Simulation summary

1. Al1 N2 W1 (space group P3m1, No. 156): AM05 average volume per atom 11 Å³/atom
2. C1 Si2 Sn1 (space group Pmm2, No. 25), pressurized to 3 GPa: PET-OMAD-S (machine-learned potential) average volume per atom 17 Å³/atom
3. Cu (space group Fm-3m), +1.6% uniaxial strain along [111]: revTPSS average volume per atom 11 Å³/atom; vs measured: unstrained Cu (Fm-3m): volume 11.60 Å³/atom (diffraction)
4. La5 N4 Sb1 (space group C2/m, No. 12): PET-OMat-S (machine-learned potential) average volume per atom 23 Å³/atom
5. Al1 In1 Pt1 (space group F-43m, No. 216): DFT-LDA average volume per atom 19 Å³/atom
6. Ti2CoCuSn2 (space group P3m1): PET-OMat-S (machine-learned potential) average volume per atom 17 Å³/atom
7. silver chromium disulfide (AgCrS2) (space group R3m, No. 160), -1.5% strain applied along the [1-100] axis: DFT (PBEsol) average volume per atom 17 Å³/atom; vs measured: unstrained AgCrS2 (R3m): volume 18.11 Å³/atom (diffraction)
8. S5 Se2 Sn4 Te1 (space group Cm, No. 8), ε_biax = +2.25% in the (001) plane: PET-MAD-S 1.6 (machine-learned potential) average volume per atom 27 Å³/atom
9. B2 NiAl (space group Pm-3m): DFT (PBE) average volume per atom 12 Å³/atom; vs measured: volume 11.96 Å³/atom (diffraction)
10. Cd4HgZnS6 (space group Cm), at 4 GPa: Stillinger-Weber (force field) average volume per atom 23 Å³/atom
11. S4 Sn1 Ti1 (space group Imma, No. 74), pressurized to 3 GPa: DFT (PBE) average volume per atom 21 Å³/atom
12. Be2 Co1 Mn1 (space group Fm-3m, No. 225): MACE-MPA-0 (machine-learned potential) average volume per atom 9 Å³/atom
13. Mo2S3Te (space group P-6m2): PBE+D3(BJ) average volume per atom 19 Å³/atom
14. O6 Sr2 Ti1 Zr1 (space group I4/m, No. 87): DFT (PBEsol) average volume per atom 13 Å³/atom
15. zinc-blende ZnS (space group F-43m), -0.5% biaxial strain in the (111) plane: Stillinger-Weber (force field) average volume per atom 20 Å³/atom; vs measured: unstrained ZnS (F-43m): volume 19.78 Å³/atom (diffraction)
16. CoNiSi2 (space group P4/mmm), -3.6% biaxial strain in the (100) plane: DFT (PBE) average volume per atom 11 Å³/atom
17. ThCr2Si2-type SrPd2Sb2: DFT (PBE) average volume per atom 24 Å³/atom
18. B1 In1 N2 (space group P-4m2, No. 115): PET-OMat-S+D3(BJ) (machine-learned potential) average volume per atom 10 Å³/atom
19. N5 Nb1 Ti4 (space group C2/m, No. 12), ε_biax = -1% in the (010) plane: r2SCAN meta-GGA average volume per atom 10 Å³/atom
20. YScGaN3 (space group P3m1), -0.75% biaxial strain in the (0001) plane: DFT (PBE) average volume per atom 12 Å³/atom
21. BST50 (BaSrTi2O6) (space group Imm2, No. 44): BLYP average volume per atom 13 Å³/atom
22. indium monotelluride (InTe) (space group P63/mmc, No. 194): PBEsol+D3 average volume per atom 34 Å³/atom; vs measured: InTe (Fm-3m): volume 29.22 Å³/atom (diffraction)
23. Ta2NbMoC4 (space group C2/m), +0.75% biaxial strain in the (100) plane: DFT (PBEsol) average volume per atom 11 Å³/atom
24. Cu3 Ni1 (space group I4/mmm, No. 139), +2% strain applied along the [100] axis: DFT-LDA average volume per atom 11 Å³/atom